DFT results

Sn$_{2}$CdPbTeSe$_{3}$ (#69) by MACE-MPA-0 (machine-learned potential) → V/N 28.6 Å³ per atom
Ca2Mg3Cu2 (C2/m) by PET-OMat-S (machine-learned potential) → minimum optical phonon frequency ω$_{min}$ at the Γ point (imaginary modes negative) 83.37 1/cm
Ba2CN2Cl2 (C2/m) by MACE-MPA-0 (machine-learned potential) → minimum optical phonon frequency ω$_{min}$ at the Γ point (imaginary modes negative) 55.39 1/cm
MgCdZn4Se6 (P3m1) by TASK → calculated energy gap 2.46 eV
Ta2Se (P4/nmm), -2% biaxial strain in the (001) plane by LDA → calculated energy gap 0.00 eV [expt.: unstrained Ta2Se (P4/nmm): band gap = 0 eV (a metal, no gap)]
Ni$_{3}$Co$_{3}$MoTa (#38) by HSE06 → Θ$_{D}$ (elastic) 484.1 K
Pb$_{2}$AuPt (#166) by LDA (remark: doubtful: it includes the strain energy of another functional's geometry) → E$_{form}$ 0.03 eV/atom
CuGe$_{4}$Se$_{3}$Te$_{2}$ (#107), at 2 GPa by optB88-vdW → V/N 23.7 Å³ per atom